Computed values

Within r2SCAN+rVV10, the aluminum tantalum carbide AlTaC₂ [No. 123] is found to have a volume per atom of 10 Å³ per atom.
Within revPBE, MnSiN₂ (manganese silicon nitride) [No. 33] (+4.5% shear strain between [100] and [001]) is found to have a largest local magnetic moment (spin contribution) of 4.083 μB.
Measurements on BiNa (L1_0, P4/mmm) at ambient pressure find a = 4.9 Å (face-centred tetragonal cell). Measurements on BiNa (P4/mmm) at ambient pressure find a density of 6.65 g/cm³ (X-ray). CuAu-type BiNa (at 0.5 GPa) was studied in PBEsol, where its unit cell dimension a equals 3.386 Å, its c-axis length equals 4.774 Å, its ρ equals 7.037 g/cc, its average nearest-neighbor distance equals 3.381 Å, its minimum first-shell distance around Na equals 3.381 Å and its longest Na bond length in the first coordination shell equals 3.386 Å.
Within PBEsol, the palladium gold cadmium silicide Pd₂Au₃Cd₂Si₃ [No. 10] is found to have an avg. NN distance at the Cd site (10 neighbors) of 2.918 Å.
Within PET-MAD-S 1.6 (machine-learned potential), Ge₃Ru₄Si [No. 146] (+1% biaxial strain in the (11-20) plane) is found to have a volume per atom of 14 Å³ per atom.
Within MACE-MPA-0 (machine-learned potential), intermetallic Ni₃Zn₄ [No. 12] is found to have a minimum optical phonon frequency ω_min at the Γ point (imaginary modes negative) of 60.72 cm⁻¹.
Within PET-OMat-S (machine-learned potential), CoO (cobalt(II) oxide) [No. 131] (on the lattice of PdO) is found to have a minimum optical phonon frequency ω_min at the Γ point (imaginary modes negative) of 145.2 cm⁻¹.
Within PBEsol, a 2D form of AsGe₂V (+1% biaxial strain in its plane) (remark: doubtful) is found to have a WF of 4.4 eV.
Within PBE, Pb2ZrSnO6 [Amm2] (remark: doubtful) is found to have an orientationally averaged effective hole mass (harmonic average) of 0.657 mₑ.
Within PBE, C₄Si₃Ta [No. 156] is found to have a formation energy per atom of 0.0 eV atom⁻¹.
Within PBEsol, CdSeO₄ (cadmium selenate) [No. 216] (at 1.5 GPa) is found to have a volume per atom of 26 Å³ per atom.
Within MACE-MPA-0+D3(BJ) (machine-learned potential), alpha-lithium iodate (+2% biaxial strain in the (0001) plane, other dimensions held) is found to have an E_strain of 4.157 meV atom⁻¹ and a mean biaxial stress (tension positive) of 2.417 GPa.
Within MACE-MPA-0 (machine-learned potential), the lithium platinum hydride Li₂PtH₄ [No. 139] is found to have a VRH shear modulus G of 19.12 GPa, a Young's modulus E in the Hill approximation of 49.40 GPa, an elastic stiffness constant C11 of 99.95 GPa, an elastic stiffness constant C12 of 7.43 GPa, an elastic stiffness constant C13 of 16.73 GPa and an elastic stiffness constant C33 of 75.96 GPa.
AsKNa₂O₄ [No. 121] (on the lattice of KAg2AsO4) was studied in PBEsol, where its compression modulus equals 41 GPa.
Within PBE+U, NaCrO₂ (sodium chromite) [No. 12] (at 12 GPa) is found to have a largest local magnetic moment (spin contribution) of 2.429 μB.
Within PET-OMAD-S (machine-learned potential), CN₂Ti₂V [No. 156] is found to have a formation energy per atom of -1.4 eV atom⁻¹.
Ge₅S₂Te₃ [No. 139] was studied in PBEsol, where its ρ equals 5.772 g/cc, its average nearest-neighbor distance equals 2.716 Å, its unit cell dimension a equals 4.056 Å, its c-axis length equals 28.33 Å and its avg. NN distance at the Ge site (6 neighbors) equals 2.858 Å.
CuAu-ordered AlAs₂Ga (-1% biaxial strain in the (001) plane) was studied in LDA (remark: without LO-TO splitting), where its highest-frequency Γ mode without LO–TO splitting equals 382 cm⁻¹.
BrGa₂P [No. 156] was studied in rev-vdW-DF2, where its density of states within about 0.4 eV of the Fermi energy equals 0.144 states/eV per atom.
rock-salt magnesium sulfide [No. 225] was studied in LDA, where its Voigt-Reuss-Hill Poisson ratio ν_VRH equals 0.189, its v_L (polycrystal) equals 7.789 km s⁻¹, its transverse wave speed c_T in a polycrystalline solid equals 4.825 km s⁻¹ and its θ_D from elastic constants equals 613.0 K.
the nickel chromium oxide Ni₂Cr₂O₇ [No. 12] was studied in r2SCAN, where its largest local magnetic moment (spin contribution) equals 1.620 μB.
Mo₂S₃Te [No. 156] (-1.5% uniaxial strain along [0001]) was studied in B3LYP, where its theoretical energy band gap equals 1.0 eV.
Within r2SCAN, a 2D form of As₄I₃P₃ (remark: doubtful) is found to have an electron affinity (EA) of 5.2 eV.
Measurements on Sr2Si (Pnma) find a volume of 33.35 Å³/atom (diffraction). cubic distrontium silicide was studied in r2SCAN+D3(BJ), where its volume per atom equals 36 Å³ per atom.
the molybdenum niobium nitride Mo₂NbN₃ [No. 174] (on the lattice of Ta2NbN3) was studied in PBEsol+SOC, where its density of states within about 0.2 eV of the Fermi energy equals 0.850 states/eV per atom.
Within PET-OMAD-S (machine-learned potential), HfZrO₄ (HZO) [No. 59] (+2% uniaxial strain along [010]) is found to have a volume per atom of 11 Å³ per atom.
the gallium aluminum phosphide Ga₂AlP₃ [No. 119] (on the lattice of Ga2AlAs3) was studied in PET-MAD-S 1.6 (machine-learned potential), where its VRH shear modulus G equals 43.49 GPa, its Young's modulus E in the Hill approximation equals 100.9 GPa, its elastic stiffness constant C11 equals 112.8 GPa, its elastic stiffness constant C12 equals 7.38 GPa, its elastic stiffness constant C13 equals 27.99 GPa and its elastic stiffness constant C33 equals 92.59 GPa.
Experiment gives V2AlO4 (Fd-3m) a volume of 9.82 Å³/atom (diffraction). Within PBE, V2AlO4 [I41/amd] is found to have a volume per atom of 10 Å³ per atom.
GeRuSi₃W [No. 99] was studied in SevenNet-l3i5 (machine-learned potential), where its VRH shear modulus G equals 71.60 GPa, its Young's modulus E in the Hill approximation equals 195.0 GPa, its elastic stiffness constant C11 equals 262.6 GPa, its elastic stiffness constant C12 equals 210.6 GPa, its elastic stiffness constant C13 equals 169.1 GPa and its elastic stiffness constant C33 equals 561.0 GPa.
A sheet of BiInSeTe2 was studied in PBE+D3(BJ), where its orientationally averaged effective hole mass (harmonic average) equals 0.245 mₑ.
the titanium niobium nitride Ti₂NbN₃ [No. 71] was studied in r2SCAN, where its density of states within about 0.2 eV of the Fermi energy equals 0.404 states/eV per atom.
the titanium molybdenum silicide TiMoSi₂ [No. 11] (-3.6% uniaxial strain along [001], other dimensions held) was studied in PBEsol, where its density of states within about 0.2 eV of the Fermi energy equals 0.452 states/eV per atom, its E_strain equals 17.17 meV atom⁻¹ and its σ_uniaxial (tensile > 0) equals -10.97 GPa.